DFT results

BaMg2As2 (Fddd, No. 70); PET-OMAD-S (machine-learned potential) (remark: without LO-TO splitting); top zone-centre optical mode 309 cm^-1
AgGa2SbTe2 (I-4m2); SevenNet-0 (machine-learned potential) (remark: without LO-TO splitting); top zone-centre optical mode 189 cm^-1
gallium(II) oxide (Imm2, No. 44), uniaxial strain ∥ [010]: +0.5%; GGA-PBEsol (remark: without LO-TO splitting); top zone-centre optical mode 621 cm^-1
MgCdSTe (P3m1, No. 156), uniaxial strain ∥ [0001]: -0.5%; r²SCAN (remark: without LO-TO splitting); top zone-centre optical mode 347 cm^-1
ScSbNi2O6 (R3, No. 146), (11-20) biaxial strain, ε = -1%; r²SCAN (remark: not the ground state; without LO-TO splitting); top zone-centre optical mode 713 cm^-1 [observed: unstrained ScSbNi2O6 (R3): highest zone-centre phonon 723 cm⁻¹ (polycrystal, unpolarised Raman)]
CaTiPt2Sn (I-4m2, No. 119); PET-OMat-S (machine-learned potential) (remark: without LO-TO splitting); top zone-centre optical mode 225 cm^-1
Ta8Hg (I4/mmm, No. 139); PET-OMat-S (machine-learned potential) (remark: without LO-TO splitting); top zone-centre optical mode 170 cm^-1
Zn3PdAg (C2/c); GGA-PBEsol (remark: without LO-TO splitting); top zone-centre optical mode 214 cm^-1